Simulation summary

In the lab, LaRu2P2 (I4/mmm) shows a = 4.025, c = 10.662 Å (ThCr2Si2-type tetragonal, powder X-ray diffraction). With PBEsol, we obtain for LaRu2P2 (space group I4/mmm) a cell parameter a of 4.019 angstrom, a length of lattice vector c of 10.58 angstrom, a theoretical density of 7.832 g/cc, an average distance from each atom to its closest neighbor of 2.498 angstrom and a minimum interatomic distance of 2.321 angstrom.
With PBE, we obtain for the P_Se defect (next to 4 Ga and 2 In) in InGaSe2 (space group P4/mmm) (1 of 16 replaced) a cell parameter a of 4.092 angstrom, a length of lattice vector c of 5.650 angstrom, an average nearest-neighbor distance at the 6-coordinate dopant site of 2.689 angstrom and a relative variation of the volume per atom of -0.719 %.
Calculations on the Se_N defect in wurtzite BN (1 of 18 replaced) with r2SCAN yield a cell parameter a of 2.595 angstrom, a length of lattice vector c of 4.304 angstrom, an average nearest-neighbor distance at the 4-coordinate dopant site of 1.876 angstrom and a relative variation of the volume per atom of 6.117 %.
With PBEsol, we obtain for the Zr_Ti defect in TiSiO4 (space group C2) (1 of 6 replaced) a cell parameter a of 9.182 angstrom, a b lattice parameter of 5.179 angstrom, a length of lattice vector c of 9.237 angstrom, an average nearest-neighbor distance at the 4-coordinate dopant site of 1.949 angstrom and a relative variation of the volume per atom of 0.970 %.
Calculations on NbWS2Se2 (space group P-6m2) with PBE+D3(BJ) yield a cell parameter a of 3.273 angstrom and a length of lattice vector c of 12.39 angstrom.
With LDA, we obtain for HfMnCoNi (space group F-43m) a cell parameter a of 5.890 angstrom.
With PBEsol, we obtain for Zn substituting for Ni (site 1 of 3) in Co2PdNi3 (space group P3m1) (under -3% of biaxial strain in the (0001) plane, 16.7% Zn) a cell parameter a of 2.449 angstrom, a length of lattice vector c of 12.54 angstrom, an average nearest-neighbor distance at the 12-coordinate dopant site of 2.542 angstrom and a relative variation of the volume per atom of 0.922 %.
With PBEsol, we obtain for Sc3B5As8 (space group Pm) a cell parameter a of 5.646 angstrom, a b lattice parameter of 3.335 angstrom, a length of lattice vector c of 14.10 angstrom, a theoretical density of 4.992 g/cc, an average distance from each atom to its closest neighbor of 2.149 angstrom and a conventional unit-cell parameter β of 98.86 degrees.
With PBEsol, we obtain for the Hg_Al defect in ScGaAlN3 (space group I4mm) (-2% (001) epitaxial strain, dopant fraction 1/5) a cell parameter a of 2.987 angstrom, a length of lattice vector c of 13.38 angstrom, an average nearest-neighbor distance at the 6-coordinate dopant site of 2.331 angstrom and a relative variation of the volume per atom of 4.169 %.
With PBEsol, we obtain for GeSi2O6 (space group C222) a cell parameter a of 5.143 angstrom, a b lattice parameter of 9.049 angstrom, a length of lattice vector c of 5.669 angstrom, a theoretical density of 2.830 g/cc, an average distance from each atom to its closest neighbor of 1.630 angstrom and a mean Si–neighbor distance (4 nearest neighbors) of 1.618 angstrom.
Calculations on Hf3TiAl2C2 (space group P3m1) with r2SCAN yield a cell parameter a of 3.215 angstrom and a length of lattice vector c of 14.18 angstrom.
Calculations on TiTaNb2N4 (space group P3m1) (with +1.5% equibiaxial strain applied parallel to (0001)) with PBEsol yield a cell parameter a of 2.990 angstrom and a length of lattice vector c of 10.74 angstrom.
In the lab, InAs (F-43m) shows a = 6.058 Å (zincblende, ambient conditions) and a density of 5.66 g/cm³ (sphalerite). With PBEsol, we obtain for zinc-blende InAs (space group F-43m) a cell parameter a of 6.079 angstrom, a theoretical density of 5.609 g/cc, an average distance from each atom to its closest neighbor of 2.632 angstrom and a mean As–neighbor distance (4 nearest neighbors) of 2.632 angstrom.
Calculations on TiMoRh3Co3 (space group P4mm) with PBEsol yield a cell parameter a of 3.688 angstrom and a length of lattice vector c of 7.323 angstrom.
Calculations on the P_O defect (2-fold site) in PbTiO3 (space group Cmm2) (-2.4% (110) epitaxial strain, dopant fraction 1/24) with PBE yield a cell parameter a of 5.298 angstrom, a b lattice parameter of 5.639 angstrom, a length of lattice vector c of 4.637 angstrom, an average nearest-neighbor distance at the 2-coordinate dopant site of 2.374 angstrom and a relative variation of the volume per atom of 2.504 %.
With PBE, we obtain for a two-dimensional crystal of Sn3H a cell parameter a of 4.709 angstrom, a b lattice parameter of 6.660 angstrom and a thickness between the outermost atoms of 14.49 angstrom.